Q: What does DFT-LDA give for sodium thallium oxide (NaTlO2) (R-3m) (P = 3 GPa)?
A: The hole eff. mass (directional harmonic avg.) is 1.091 m_0.

Q: What does HSE06@PBE give for calcium zinc nitride (Ca2ZnN2) (I4/mmm)?
A: The calculated direct band gap is 2.040 eV.
Measurements on it find a smallest direct gap of 1.9 eV (crystalline Ca2ZnN2, powder).

Task: estimate the PET-OMAD-S (machine-learned potential) result for the Ti-Cu-Pt compound TiCu2Pt (Fm-3m).
Answer: formation energy -0.37 eV/atom

Q: What does DFT (PBEsol) give for zirconium ruthenium niobium nitride (ZrRuNb2N4) (P-6m2)?
A: The formation energy is -0.84 eV/atom.

Q: What does DFT (PBEsol) give for RbAg3Cl4 (Pm-3m)?
A: The hole eff. mass (directional harmonic avg.) is 0.819 m_0, the G_H is 10.39 GPa, the Hill Young's modulus E_H is 28.64 GPa, the frequency of the highest optical mode at Γ in the computed cell is 284.8 cm-1, the isotropic Poisson ratio (VRH) is 0.378 and the longitudinal sound velocity v_l (polycrystalline) is 3.291 km s⁻¹.

Q: What does r2SCAN meta-GGA give for lithium gallium germanide (LiGa2Ge) (Fm-3m)?
A: The mean atomic volume is 17.6 Å3/atom.

Q: What does PET-MAD-S 1.6+D3(BJ) (machine-learned potential) give for B3 zinc(II) oxide (-2% axial strain in the [001] direction)?
A: The total energy per atom referenced to zero strain is 0.719 meV atom⁻¹ and the uniaxial tensile stress (negative in compression) is -0.905 GPa.

Q: What does DFT (PBEsol) give for Al3NSb2 (I-4m2)?
A: The formation energy is -0.11 eV/atom.